AsTaO4 (Cmmm), started as P-1; GW (G0W0 from PBE); calculated smallest direct gap 2.123 eV
RuRhCo6 (Pmm2); PET-OMat-S (machine-learned potential); average volume per atom 11.8 Å³/atom
Sr2ZrSnO6 (P4/m), +1% biaxial strain in the (001) plane; PBEsol; calculated energy band gap 3.28 eV
orthorhombic SnOHCl (Pmm2); BLYP; E_f -1.03 eV per atom
hexagonal close-packed Ni, +3% (0001) biaxial strain, out-of-plane dimension fixed; PBEsol; mean distance to the closest neighbouring atom 2.479 Å; shortest Ni–neighbor distance in the first coordination shell 2.479 Å; longest Ni bond length in the first coordination shell 2.520 Å
orthorhombic Rh2Sn (Pnma), uniaxial [010] strain of +1%; r²SCAN; unit-cell edge length a 5.534 Å; lattice parameter b 4.270 Å; unit-cell parameter c 8.030 Å; D_calc 11.36 g/cm³; mean distance to the closest neighbouring atom 2.661 Å; shortest Sn–neighbor distance in the first coordination shell 2.646 Å; vs lab value: Rh2Sn (Pnma): a = 5.52, b = 4.221, c = 8.209 Å (diffraction, on the paper's own axes)
Ga3AlO6 (R32), R32 order with 50% unlike pairs; PBEsol; energy per atom referenced to the R3 atomic arrangement 5.254 meV atom⁻¹
Li2Cr2CS (P4mm); MACE-MPA-0 (machine-learned potential); isotropic shear modulus μ (Hill approximation) 25.38 GPa; Young's modulus (Voigt–Reuss–Hill average) 65.84 GPa; second-order elastic constant C11 116.3 GPa; second-order elastic constant C12 27.72 GPa; second-order elastic constant C13 31.09 GPa; second-order elastic constant C33 80.15 GPa
tetragonal KYCo2O6 (P4/mmm); vdW-DF; magnetic moment per atom 0.34 μ_B/atom
GaAlPAs (R3m); PBEsol; calculated smallest direct gap 1.156 eV
triclinic AlGa3As2Sb2 (P1), P1 atomic arrangement with 42% mixed pairs; PET-OMat-S (machine-learned potential); energy per atom referenced to the Cm atomic arrangement -19.16 meV atom⁻¹
cubic CoSbS (P213), under biaxial strain of -2.4% in the (001) plane; PW91; calculated smallest direct gap 0.661 eV; vs lab value: unstrained CoSbS (Pbca): band gap = 0.62 eV (single crystal, 10 K, absorption edge in optical conductivity)
hexagonal NbWS4 (P-6m2), under biaxial strain of +1% in the (0001) plane; GFN1-xTB (tight binding); average volume per atom 17.1 Å³/atom
Ti2Ni2GeSi (P21/m), -0.5% biaxial strain in the (010) plane; LDA (remark: doubtful: the average over energy may be far from the value at the Fermi level itself, and can even change the other way); near-Fermi-level density of states (DOS, window half-width ≈ 0.4 eV) 0.505 states/eV per atom
orthorhombic PdAuSn8 (C222), uniaxial [010] strain of -0.8%; PBE; near-Fermi-level density of states (DOS, window half-width ≈ 0.2 eV) 0.367 states/eV per atom
ZrTiCo2P2 (P-4m2); LDA (remark: without LO-TO splitting); highest optical phonon frequency at Γ 402 cm^-1
B1 YBi; LDA; average volume per atom 29.2 Å³/atom
hcp Mo; PBEsol; near-Fermi-level density of states (DOS, window half-width ≈ 0.2 eV) 1.317 states/eV per atom; mean Fermi velocity ⟨vF⟩ 5.145 10⁵ m/s; E − E_bcc 454.8 meV atom⁻¹
orthorhombic Y2Sc5AlN8 (C222); r²SCAN; electron effective mass m* 0.26 m0
Pb3HgSe4 (R-3m); PBE; electron effective mass m* 0.20 m0
rhombohedral YGaO3 (R-3c); PBE; calculated energy band gap 3.71 eV
In4Ga4SSe7 (P3m1), +1.5% biaxial strain in the (0001) plane; PBE+D3(BJ) (remark: doubtful: the gap is so narrow that the bands may be inverted); electron effective mass m* 0.08 m0
tetragonal Sr3ZnFe2O6 (P4/mmm); PET-OMat-S (machine-learned potential); average volume per atom 14.3 Å³/atom
cubic CO2 (Fm-3m); PBE (remark: doubtful: it includes the strain energy of another functional's geometry); E_f 2.08 eV per atom
GeSi3O8 (P3), +1% biaxial strain in the (10-10) plane; PET-OMat-S (machine-learned potential); average volume per atom 16.9 Å³/atom
triclinic Cd3HgZnSe5 (P1), Cm atomic arrangement with 33% mixed pairs; PBEsol; average volume per atom 27.0 Å³/atom
trigonal ZrSn2S3Se3 (P3m1); PBE+D3(BJ); E_f -0.80 eV per atom
orthorhombic Rb2AgSb (Cmcm), under biaxial strain of +0.8% in the (100) plane; LDA (remark: doubtful); orientationally averaged effective hole mass (harmonic average) 1.901 m0
ZrIr3Si3Ge (Pm); r²SCAN (remark: doubtful: it includes the strain energy of another functional's geometry); E_f -0.60 eV per atom
2H-NbS2, at p = 0.5 GPa; rev-vdW-DF2; unit-cell edge length a 3.319 Å; unit-cell parameter c 12.05 Å; D_calc 4.539 g/cm³; mean distance to the closest neighbouring atom 2.475 Å; Nb-site bond length averaged over the 6 nearest neighbours 2.475 Å; vs lab value: NbS2 (2H, P63/mmc) at ambient pressure: a = 3.31, c = 11.89 Å; NbS2 (hexagonal, P63/mmc) at ambient pressure: density = 4.41 g/cm³
tetragonal ordered In0.2Ga0.8As (I-4); GFN1-xTB (tight binding); average volume per atom 24.2 Å³/atom
SnSTe, two-dimensional crystal, in-plane strain: +0.5%, biaxial; LDA (remark: doubtful); work function 6.01 eV